- As1 B2 O6 Rb1 in No. 122: DFT (r2SCAN) atomic volume 11.9 Å^3/atom
- nickel platinum oxide (NiPtO3) in No. 161: r²SCAN+U atomic volume 10.4 Å^3/atom
- Rb2BaGeTe4 in P21212: r²SCAN+rVV10 atomic volume 39.6 Å^3/atom
- K1 Li1 Mg1 P1 Sb1 in No. 129: rev-vdW-DF2 atomic volume 23.2 Å^3/atom
- zirconium tungsten nitride (ZrW2N4) in No. 164: DFT (r2SCAN) atomic volume 11.6 Å^3/atom
- C15 HfCo2: DFT (r2SCAN) atomic volume 13.6 Å^3/atom [experiment: volume = 13.68 Å³/atom (diffraction)]
- nickel oxide (Ni6O7) in No. 2: r²SCAN+U atomic volume 9.5 Å^3/atom
- ordered Mg2.75Hg0.25As2 in No. 9: r²SCAN+rVV10 atomic volume 23.6 Å^3/atom